When B2 LaCd is calculated with GGA-PBEsol, the bulk modulus is 51 GPa.

We ran PET-OMAD-S (machine-learned potential) on Sr4TeSe3 in Pm-3m and found that its bulk modulus is 46 GPa.

We ran PET-OMat-S+D3(BJ) (machine-learned potential) on BeZn₂S₃ in P3m1 and found that its bulk modulus is 82 GPa.

We ran GGA-PBEsol on B2 RuGa and found that its bulk modulus is 228 GPa.

We ran PET-OMAD-S (machine-learned potential) on CuNiAl2 in Fm-3m and found that its bulk modulus is 140 GPa.

When beta′-CdAg is calculated with LAK, the bulk modulus is 60 GPa.

When W₄Nb in R3̄m is calculated with PET-OMAD-S (machine-learned potential), the bulk modulus is 265 GPa.

When delafossite CuRhO₂ is calculated with GGA-PBEsol, the bulk modulus is 188 GPa.

We ran PET-OMAD-S (machine-learned potential) on LuTi3H8 in Pm-3m and found that its bulk modulus is 100 GPa.

When wurtzite BP (+2% uniaxial strain along [0001]) is calculated with GGA-PBEsol, the bulk modulus is 158 GPa. When unstrained BP (F-43m) is measured, the bulk modulus is 169 GPa.

We ran DFT-LDA on CaO (at 16 GPa) and found that its bulk modulus is 198 GPa. Experimentally, CaO (Fm-3m) at ambient pressure has a bulk modulus of 112 GPa (298 K, isothermal).

We ran GGA-PBEsol on Ni₂B in I4/mcm and found that its bulk modulus is 278 GPa. Experiment gives it a bulk modulus of 236.8 GPa (powder, high-pressure X-ray diffraction).